Computed values

Formula  Space group  Case  Method  Remark  Result  measured
CdMgSTe  Pmm2  -0.75% biaxial strain in the (100) plane  LDA  -  V/N 27.7 Å³ per atom  -
Zr3Cd3Cu2  P-62m  -  HSE  -  calculated band gap E_g 0.00 eV  -
cubic YOF  F-43m  -  optB88-vdW  -  V/N 13.2 Å³ per atom  YOF (R-3m): volume = 13.10 Å³/atom (diffraction)
sphalerite ZnTe  -  at 2 GPa  DD-r²SCANH  -  calculated band gap E_g 2.70 eV  ZnTe (cubic, F-43m) at ambient pressure: band gap = 2.26 eV (300 K)
Cu6InSb  P-6m2  -  r²SCAN  -  ΔH_f 0.04 eV per atom  -
rock salt BaTe  -  -  PET-OMAD-S (machine-learned potential)  -  V/N 41.9 Å³ per atom  volume = 42.62 Å³/atom (diffraction)
MoFe2Rh  I4/mmm  -  MACE-MPA-0 (machine-learned potential)  without LO-TO splitting  highest-frequency Γ mode without LO–TO splitting 195 cm⁻¹  -
Tl2SCl6  Fm-3m  -  HSE  -  V/N 27.5 Å³ per atom  -
NbMn4Cd  F-43m  on the lattice of NbMn4In  HSE  -  net magnetization 2.19 μB/atom  -
Pd  Fm-3m  -1.6% axial strain in the [111] direction  MACE-MPA-0 (machine-learned potential)  -  V/N 15.4 Å³ per atom  unstrained Pd (Fm-3m): volume = 14.71 Å³/atom (diffraction)
Sr2Ca2SbBiO  I4mm  +1% axial strain in the [001] direction  r²SCAN  -  lattice parameter along the a axis 4.803 angstrom; unit-cell parameter c 17.26 angstrom; crystal density 5.024 g/cm^3; mean nearest-neighbour distance 2.795 angstrom; shortest Sb–neighbor distance in the first coordination shell 3.305 angstrom; longest Sb–X distance (X = first-shell neighbor) 3.442 angstrom  -
Mo2RhS2Se4  P3m1  -  HSE  doubtful: it includes the strain energy of another functional's geometry  ΔH_f -0.51 eV per atom  -
AgCuCdSnSeS3  P1  -3% biaxial strain parallel to (010)  r²SCAN  -  V/N 23.0 Å³ per atom  -
ScVB4  Immm  -  GGA-PBEsol  -  lowest Γ-point phonon frequency excluding acoustic modes (imaginary reported as negative) 303.3 cm⁻¹; electron-phonon mass enhancement parameter λ 0.103; electron mean free path (EMFP) at 300 K 26.83 nm  -
La2O2Se  I4/mmm  -1% biaxial strain parallel to (001)  GGA-PBEsol  without LO-TO splitting  highest-frequency Γ mode without LO–TO splitting 463 cm⁻¹  -
CsTaO3  Pm-3m  -  HSE  -  crystal density 8.732 g/cm^3; mean nearest-neighbour distance 2.219 angstrom; lattice parameter along the a axis 4.098 angstrom; avg. NN distance at the Cs site (12 neighbors) 2.898 angstrom  -